Na2SeO3 (P21/c): calculated and measured properties

### Volume
| source | value | notes |
|---|---|---|
| experiment | 14.03 Å³/atom | 293 K, diffraction |
| r2SCAN | 13.73 Å³/atom | calculated |
| r2SCAN+rVV10 | 13.38 Å³/atom | calculated |

### Formation energy
| source | value | notes |
|---|---|---|
| experiment | -959 kJ/mol, or -1.66 eV/atom | formation enthalpy, 298 K |
| experiment | -963.6 kJ/mol, or -1.665 eV/atom | formation enthalpy |
| experiment | -958.6 kJ/mol, or -1.656 eV/atom | formation enthalpy, 298 K |
| r2SCAN+rVV10 | -1.611 eV/atom | calculated |
| r2SCAN | -1.573 eV/atom | calculated |

### Density
| source | value | notes |
|---|---|---|
| experiment | 3.4 g/cm³ | monoclinic |
| r2SCAN | 3.49 g/cm³ | calculated |
| r2SCAN+rVV10 | 3.58 g/cm³ | calculated |